* hafnium germanate in Cmmm, #65, -1.5% (001) biaxial strain: MS2 calculated band gap 2.11 eV
* ordered PbSe₀.₇₅Te₀.₂₅ in C2/m, #12: PBEsol0 calculated band gap 1.30 eV
* V2N in R-3m, on the lattice of Mo2N: GGA-PBE density of states within about 0.2 eV of the Fermi level 1.060 states/eV per atom, mean Fermi velocity 2.411 10⁵ m/s
* KBaPbNbO₆ in F4̄3m, #216: HSE06@PBE calculated band gap 3.16 eV
* Mn₂Ni₃Zn in P4/mmm, #123: GGA-PBE density of states within about 0.4 eV of the Fermi level 0.673 states/eV per atom, spin polarisation near the Fermi level -27.10 %, largest spin moment on one atom 3.418 μB
* Ir2Pd4Ge2Si in Pm: PET-OMat-S (machine-learned potential) (remark: without LO-TO splitting) highest zone-center phonon frequency 358 cm-1
* CoPtSi₂ in P2₁, #4, -1% (001) biaxial strain: MACE-MPA-0 (machine-learned potential) volume 12.7 Å³/atom
* Pd₂CuIn in P6̄m2, #187: optB88-vdW density of states within about 0.2 eV of the Fermi level 0.191 states/eV per atom, mean Fermi velocity 5.400 10⁵ m/s
* CuFeCoAu in Pmm2, #25, (001) biaxial strain, ε∥ = +1.6%, ε⊥ = 0: EAM (force field) energy relative to the unstrained cell 6.450 meV/atom, mean in-plane stress, positive in tension 4.921 GPa
* Pt₄AgCuIn₂ in P4/mmm, #123: MACE-MPA-0 (machine-learned potential) formation energy -0.34 eV/atom
* CuAlTi₂O₆ in R3, #146, (0001) biaxial strain, ε∥ = -2.25%, ε⊥ = 0: r²SCAN calculated smallest direct gap 1.147 eV
* PbSiCSn in Pmm2, #25: r²SCAN calculated band gap 0.00 eV
* SrNi₂As₂ in I4/mmm, #139, +2.4% (001) biaxial strain: RPBE volume 19.2 Å³/atom
* Al2Ru in P-3m1: PET-OMAD-S (machine-learned potential) volume 14.6 Å³/atom
* KNa₂Co₂O₄ in Fdd2, #43: PBE+U largest spin moment on one atom 2.890 μB
* Au₇Cu₃ in C2, #5, -1.5% (100) biaxial strain: SevenNet-l3i5 (machine-learned potential) energy relative to the unstrained cell 2.890 meV/atom, mean in-plane stress, positive in tension -1.825 GPa
* indium(I) iodide in P6₃/mmc, #194: r²SCAN formation energy -0.55 eV/atom; vs experiment: InI (Cmcm): formation enthalpy -116.3 kJ/mol, or -0.6027 eV/atom (298 K)
* AuGaO₂ in P4mm, #99: rev-vdW-DF2 density 8.525 g/cm³, mean distance to the nearest neighbour 2.141 Å, lattice constant a 4.246 Å, lattice constant c 3.227 Å, mean distance from the Au site to its 4 nearest neighbours 2.147 Å
* ordered K₀.₅Na₀.₅AlTe₂ in I422, #97: r²SCAN (remark: doubtful) hole mass (harmonic mean over directions) 0.575 m_e
* TiPtTe4 in P2/m, at 4 GPa: PBE+D3(BJ) volume 23.8 Å³/atom
* copper(I) selenide in Pn3̄m, #224, under an applied pressure of 3 GPa: PET-OMat-S (machine-learned potential) volume 22.4 Å³/atom; vs experiment: Cu2Se (F-43m) at ambient pressure: volume 16.60 Å³/atom (diffraction)
* Ti3CoSi8 in Pm-3m: SevenNet-l3i5 (machine-learned potential) lowest optical phonon at the zone centre (negative if imaginary) -139.6 cm⁻¹
* cuprous aluminum tetrachloride in P2/m, #10, +2.4% strain along the [100] axis, no transverse cell relaxation: HSE calculated smallest direct gap 3.649 eV; vs experiment: unstrained CuAlCl4 (P-42c): optical gap 4.39 eV (powder, diffuse reflectance)
* KAlSiO₄ in P31c, #159, -3% (0001) biaxial strain: HSE06@PBE calculated band gap 6.54 eV
* TaW₂Mo₂ in I4/mmm, #139: PBE+SOC density of states within about 0.2 eV of the Fermi level 0.371 states/eV per atom
* Na₂BaNBr in P4/mmm, #123: GGA-PBE density of states within about 0.2 eV of the Fermi level 0.301 states/eV per atom
* Ba2ZrSnO6 in Fm-3m, at 8 GPa: GGA-PBEsol enthalpy relative to the P4/mmm structure -8.72 meV/atom
* YTiO₃ in Pm3̄m, #221: TPSS calculated band gap 0.00 eV; vs experiment: YTiO3 (Pnma): band gap 0.6 eV (single crystal, 4 K, absorption onset)
* ZrSnS₄, isolated sheet, +3% in-plane uniaxial strain perpendicular to the shortest lattice vector: GGA-PBEsol lattice constant a 3.613 Å, lattice constant b 6.569 Å, mean distance to the nearest neighbour 2.543 Å, height between the outermost atoms 2.883 Å, shortest distance from Zr to its first shell of neighbours 2.542 Å, longest distance from Zr to its first shell of neighbours 2.642 Å
* Al₂CoCu in P4/mmm, #123, uniaxial strain ∥ [110]: +2.4%: r²SCAN volume 12.2 Å³/atom
* Y₂RhZn in P4/mmm, #123: WC elastic constant C44 36.91 GPa, Poisson's ratio (Hill average) 0.333, longitudinal speed of sound in a polycrystal 4.357 km/s, transverse speed of sound in a polycrystal 2.181 km/s, elastic Debye temperature 266.2 K
* ordered Sc₀.₈Ga₀.₂N in C2/m, #12: r²SCAN volume 11.0 Å³/atom